Crystal, Symmetry, Case, Method, Remark, Result, experimental value
CsKAl2Pb2, P4mm, -, r2SCAN, -, mean atomic volume 35 Å³/atom, -
trigonal NbMo3Se7Te, "P3m1, trigonal", -, r²SCAN-L, -, density of states within about 0.4 eV of the Fermi energy 0.271 states/eV per atom, -
cubic lanthanum gallium oxide, -, -, LDA, -, formation energy per atom -3.0 eV per atom, -
monoclinic BaZrGeO5, "C2/c, monoclinic", -, r2SCAN, -, CBM effective mass 0.56 m_0, -
triclinic C10H14O4Pt, "P-1, triclinic", -, HSE06+D3, -, a-axis lattice constant 5.788 Å; cell parameter along the b axis 6.888 Å; c-axis length 7.892 Å; crystal density 2.410 g/cm^3; ⟨d_NN⟩ 1.171 Å; shortest H–neighbor distance in the first coordination shell 1.080 Å, "a = 5.724, b = 7.075, c = 7.942 Å (single crystal, 200 K, single-crystal X-ray diffraction, on the paper's own axes)"
trigonal PbGeSeO6, "P312, trigonal", -, MS2, -, mean atomic volume 13 Å³/atom, -
Co4Pt3Mn2, C2/m, -1.2% biaxial strain in the (001) plane, PBEsol, -, magnetic moment 1.4 μB per atom, -
orthorhombic ordered Nb3In0.25Al0.75, "Pmmm, orthorhombic", "+1.5% strain along [010], no Poisson relaxation", SevenNet-l3i5 (machine-learned potential), -, energy difference ΔE with respect to the unstrained lattice 2.851 meV per atom; σ_uniaxial (tensile > 0) 3.325 GPa, -
monoclinic AgSnZnMnSe4, "C2, monoclinic", parallel spins, r2SCAN, -, magnetic moment 0.5 μB per atom, -
triclinic Ti3Au3Zn3Al2Ga, "P-1, triclinic", "ordered, space group P-1, 44% unlike pairs", r2SCAN, -, mean atomic volume 16 Å³/atom, -
C23H6F10O2S2, P-1, -, rVV10, -, mean atomic volume 11 Å³/atom, "volume = 12.06 Å³/atom (293 K, diffraction)"
double perovskite tricalcium tungstate, -, "(100) biaxial strain, ε = +0.5%", HSE06, -, theoretical smallest valence-to-conduction band gap at the same k-point 4.944 eV; energy difference ΔE with respect to the unstrained lattice 0.418 meV per atom; mean biaxial stress (tension positive) 1.226 GPa, -
rhombohedral BFO, "R3c, rhombohedral", shear strain of +1.8% between the [0001] and [11-20] directions, LC-ωPBE, -, theoretical energy band gap 8.6 eV, -
hexagonal CrRhAs, "P-62m, hexagonal", parallel spins, PBEsol, -, a-axis lattice constant 6.395 Å; c-axis length 3.677 Å; crystal density 8.792 g/cm^3; ⟨d_NN⟩ 2.488 Å, "CrRhAs (P-62m): a = 6.384, c = 3.718 Å (diffraction)"
cubic NiGe (nickel monogermanide), "F-43m, cubic", -, HSE06, doubtful: it includes the strain energy of another functional's geometry, total-energy difference E − E_P213 567.8 meV per atom, -
Mg14Si5O24, Pbam, "+2% biaxial strain in the (001) plane, other dimensions held", HISS, -, theoretical smallest valence-to-conduction band gap at the same k-point 7.531 eV, -
La5Cd2Sn, I4/mcm, -2.4% biaxial strain in the (001) plane, HSE06, -, theoretical energy band gap 0.0 eV, -
Au2B2S2TeSe, C2, -, HSE06, -, crystal density 7.557 g/cm^3; ⟨d_NN⟩ 2.109 Å; a-axis lattice constant 10.20 Å; cell parameter along the b axis 5.672 Å; c-axis length 6.265 Å; cell angle beta (conventional cell) 123.7 degrees, -
hexagonal CrV2WN4, "P-6m2, hexagonal", +1.5% strain applied along the [0001] axis, r2SCAN, -, theoretical energy band gap 0.0 eV, -
BaSnF6, Fm-3m, -, HSE06, -, a-axis lattice constant 9.120 Å; crystal density 3.240 g/cm^3; ⟨d_NN⟩ 2.051 Å; shortest Sn–neighbor distance in the first coordination shell 1.975 Å; maximum distance from Sn to its first-shell neighbors 1.975 Å, -
rhombohedral Ti2Nb2CrN5, "R-3m, rhombohedral", "ordered, space group R-3m, 14% unlike pairs", PBEsol+DMFT, -, max. long-lived d moment (PM state) 1.897 μ_B; largest unscreened (instantaneous) d-shell local moment 2.449 μ_B, -
monoclinic C34H24Se2, "C2/c, monoclinic", -, r²SCAN+D3(BJ), -, crystal density 1.664 g/cm^3; ⟨d_NN⟩ 1.160 Å; a-axis lattice constant 28.20 Å; cell parameter along the b axis 5.417 Å; c-axis length 17.42 Å; cell angle beta (conventional cell) 117.6 degrees, -
tetragonal Au4Ga, "I-42m, tetragonal", -, PBEsol, -, formation energy per atom 0.0 eV per atom, -
orthorhombic TaCu, "Cmcm, orthorhombic", -, LDA, -, density of states within about 0.2 eV of the Fermi energy 0.725 states/eV per atom; avg. Fermi velocity v_F 3.624 10⁵ m/s, -